Computed values

fcc Ru by DFT (PBEsol) (remark: doubtful) → ΔE vs. HCP 126.6 meV/atom
GaBP2 (P3m1) by SCAN → average electron effective mass 0.32 m₀
ordered GaSe0.5S0.5, 2D sheet by PBEsol+D3(BJ) (remark: doubtful) → hole effective mass m_h* harmonically averaged over directions 3.495 m₀
InGaSe2 (R3m) by MACE-MPA-0+D3(BJ) (machine-learned potential) → lowest ω_opt(Γ) (< 0 if imaginary) 50.66 cm^-1
NaAg4Br5 (C2/m), +2.4% biaxial strain in the (001) plane by DFT (PBE) → calculated band gap 1.1 eV
ordered W0.5Mo0.5SSe (P3m1) by PBE+D3(BJ) → calculated direct gap E_g,dir 1.438 eV; vs observed: W0.5Mo0.5SSe (alloy, P63/mmc): optical gap 1.74 eV (nanostructure, UV-Vis absorbance)
K2Au4CdS4 (Ibam) by vdW-DF-cx → calculated band gap 2.0 eV; vs observed: K2Au4CdS4 (orthorhombic): band gap 2.79 eV
ordered Ba0.5Sr0.5HfO3 (P4/mmm), -1.5% biaxial strain in the (110) plane by HSE06@PBE → calculated band gap 5.4 eV
InScMn2O6 (P-3m1), -3.6% biaxial strain in the (0001) plane, other dimensions held by PET-OMat-S (machine-learned potential) → strain energy E_s 39.90 meV/atom, average in-plane normal stress (+ tensile, − compressive) -16.32 GPa
NiMo (P4/mmm) by rSCAN → mean density of states in a window of roughly ±0.2 eV centred on E_F 0.994 states/eV per atom, Fermi-surface average of v_F 4.097 10⁵ m/s
ordered InAs0.625Sb0.375 (Pm), +1.5% biaxial strain in the (100) plane by PET-OMat-S (machine-learned potential) → volume per atom 33 A^3/atom
Na3Cl2Br (P-6m2), +1.5% biaxial strain in the (0001) plane by DFT (PBEsol) → strain energy E_s 1.659 meV/atom, average in-plane normal stress (+ tensile, − compressive) 0.734 GPa
PtCoSi2 (P2_1/m) by DFT-LDA → mean density of states in a window of roughly ±0.2 eV centred on E_F 0.214 states/eV per atom
La2Se2HI (Pmm2), +1% biaxial strain in the (100) plane by PET-OMat-S (machine-learned potential) → strain energy E_s 0.818 meV/atom, average in-plane normal stress (+ tensile, − compressive) 0.460 GPa
WTi2ZrN4 (P2/m), on the lattice of CrTi2ZrN4 by DFT (PBEsol) → mean nearest-neighbour (NN) spacing 2.102 Å, average distance from the W site to its 6 nearest neighbors 2.169 Å
Li3WCl6 (Fm-3m) by DFT (PBE) → mean density of states in a window of roughly ±0.2 eV centred on E_F 0.898 states/eV per atom
Ba2ScNbO6 (P4/mmm), -3% biaxial strain in the (001) plane by PET-OMat-S (machine-learned potential) → strain energy E_s 27.08 meV/atom, average in-plane normal stress (+ tensile, − compressive) -10.56 GPa
ordered Hf0.5Zr0.5N (P-6m2), -3% biaxial strain in the (0001) plane by DFT (PBEsol) → mean density of states in a window of roughly ±0.2 eV centred on E_F 0.285 states/eV per atom, strain energy E_s 41.91 meV/atom, average in-plane normal stress (+ tensile, − compressive) -19.67 GPa
ordered GaAs0.25Sb0.75 (Cm), at 0.5 GPa by r2SCAN meta-GGA (remark: doubtful: the gap is so narrow that the bands may be crossed or inverted) → calculated band gap 0.1 eV; vs observed: GaAs0.25Sb0.75 (alloy, F-43m) at ambient pressure: band gap 0.68 eV (polycrystal, 300 K, optical)
Hf2TiO6 (P-3m1), at 5 GPa by DFT (PBEsol) → a 3.506 Å, cell parameter along the c axis 8.442 Å, crystallographic density D_x 9.252 g/cm^3, mean nearest-neighbour (NN) spacing 2.093 Å, shortest center-to-vertex distance in the Ti coordination polyhedron 2.009 Å, d_max from Ti to its first coordination shell 2.113 Å
BaPtGe (P2_13) by PET-OMAD-S (machine-learned potential) → volume per atom 25 A^3/atom; vs observed: volume 25.59 Å³/atom (diffraction)
GePb6C (Pm) by DFT-LDA → mean density of states in a window of roughly ±0.2 eV centred on E_F 0.417 states/eV per atom
CaTiO3 (Amm2) by GLLB-SC → hole effective mass m_h* harmonically averaged over directions 1.419 m₀
Ga4NP2Sb (P-4m2) by PET-OMAD-S (machine-learned potential) (remark: without LO-TO splitting) → top zone-centre optical mode 445 cm^-1
layered hexagonal AlN, +1.5% biaxial strain in the (10-10) plane by DFT (PBEsol) → static k value 36; vs observed: unstrained AlN (P63mc): static permittivity 8.8 (298 K)
Sr4Pd4NiP5 (Cmcm) by DFT (PBE) → a 4.115 Å, unit cell dimension b 31.31 Å, cell parameter along the c axis 8.757 Å
ordered In0.8Al0.2P0.2Sb0.8 (P4mm), at 4 GPa by DFT (PBEsol) → a 3.675 Å, cell parameter along the c axis 16.97 Å, crystallographic density D_x 7.276 g/cm^3, mean nearest-neighbour (NN) spacing 2.971 Å, shortest center-to-vertex distance in the Al coordination polyhedron 2.999 Å, d_max from Al to its first coordination shell 3.410 Å
Si2CGe (P3m1), +1.5% shear strain between [11-20] and [1-100] by DFT (PBE) → calculated band gap 0.0 eV
TiNbO4 (P-42_1m) by DFT (PBE) → calculated band gap 0.0 eV
ordered Sn0.2Si0.3Ge0.5 (R3m) by PET-OMAD-S (machine-learned potential) (remark: without LO-TO splitting) → top zone-centre optical mode 377 cm^-1
Ga4N3Sb (P3m1) by DFT-LDA → mean density of states in a window of roughly ±0.2 eV centred on E_F 0.145 states/eV per atom
Sc2AlP3 (Immm) by DFT (PBE) → mean density of states in a window of roughly ±0.2 eV centred on E_F 0.131 states/eV per atom